{"compound": "LaLuO3", "space_group": "P3m1", "system": "biaxially strained by -1.2% in the (0001) plane", "method": "DFT-PBE", "a-axis lattice constant [Å]": 3.719, "cell length c [Å]": 6.074, "density [g/cm^3]": 8.260, "mean nearest-neighbour (NN) spacing [Å]": 2.278, "shortest center-to-vertex distance in the La coordination polyhedron [Å]": 2.333, "distance from lanthanum to the furthest atom in its first coordination sphere [Å]": 2.712}
{"compound": "SnO", "space_group": "Pmn2_1", "system": "-3% biaxial strain in (010), no Poisson relaxation", "method": "DFT (LDA)", "lowest q = 0 optical phonon frequency ν_opt (minus sign if imaginary) [cm⁻¹]": 98.47}
{"compound": "LaBi2", "space_group": "Cmce", "system": "+2% biaxial strain in the (010) plane", "method": "PET-OMat-S (machine-learned potential)", "strain energy [meV per atom]": 8.179, "average in-plane stress (tensile positive) [GPa]": 1.812}
{"compound": "LiFeP", "space_group": "P4/nmm", "system": "-1.5% [001] uniaxial strain", "method": "DFT-PBEsol", "calculated energy band gap [eV]": 0.00}
{"compound": "La5AlO9", "space_group": "R3", "method": "MACE-MPA-0 (machine-learned potential)", "remark": "without LO-TO splitting", "highest optical phonon frequency at Γ [cm⁻¹]": 632}
{"compound": "ordered SnS0.5Se0.5", "space_group": "P4/mmm", "method": "revPBE", "volume per atom [Å³ per atom]": 27.0}
{"compound": "NaSbF6", "space_group": "Fm-3m", "system": "-0.8% [110] uniaxial strain", "method": "DFT-PBE", "remark": "doubtful", "harmonic mean of the directional hole effective masses [m₀]": 5.271}
{"compound": "HfPtSi2", "space_group": "Pmc2_1", "method": "DFT-PBEsol", "DOS within ~0.2 eV of EF [states/eV per atom]": 0.488}
{"compound": "BiSbSe2Te", "space_group": "R3m", "method": "PBE+D3(BJ)", "ΔHf [eV per atom]": -0.25}
{"compound": "α-MoGe2", "method": "MACE-MPA-0 (machine-learned potential)", "volume per atom [Å³ per atom]": 16.2, "experiment": "volume 15.65 Å³/atom (diffraction)"}
{"compound": "ordered Ta0.5Nb0.5O2", "space_group": "P2_1/c", "system": "biaxially strained by -1% in the (010) plane", "method": "DFT-r2SCAN", "DOS within ~0.4 eV of EF [states/eV per atom]": 0.374, "strain energy [meV per atom]": 2.006, "average in-plane stress (tensile positive) [GPa]": -2.820}
{"compound": "Pb2ZrTiO6", "space_group": "Pmm2", "system": "initialized in orthorhombic Pmm2", "method": "DFT-PBE", "remark": "doubtful: it includes the strain energy of another functional's geometry", "ΔHf [eV per atom]": -2.37}